First-principles data

With HSE06, we obtain for HgS2Sn (space group #156) (+0.5% [11-20] uniaxial strain) an average volume per atom of 30.6 Å³ per atom.
In experiments on YFeO3 (Pnma), the volume is 11.19 Å³/atom (diffraction). Calculations on YFeO3 (space group R-3c) with r²SCAN yield an average volume per atom of 11.4 Å³ per atom.
Measurements on Ni3V (I4/mmm) find a volume of 11.14 Å³/atom (diffraction). Calculations on L12 Ni3V with PET-OMat-S (machine-learned potential) yield an average volume per atom of 11.3 Å³ per atom.
With vdW-DF-C09, we obtain for Br2Cl4InLiNa2 (space group #1) an average volume per atom of 24.9 Å³ per atom.
With r²SCAN, we obtain for IrPtW2 (space group #139) an average volume per atom of 15.0 Å³ per atom.
With vdW-DF3-opt2, we obtain for InMoTi2 (space group #123) an average volume per atom of 17.1 Å³ per atom.
Calculations on Sn2GeSi7 (space group R3m) with SevenNet-0 (machine-learned potential) yield an average volume per atom of 23.1 Å³ per atom.
Calculations on MoSe2 (space group #186) with LDA yield an average volume per atom of 19.1 Å³ per atom.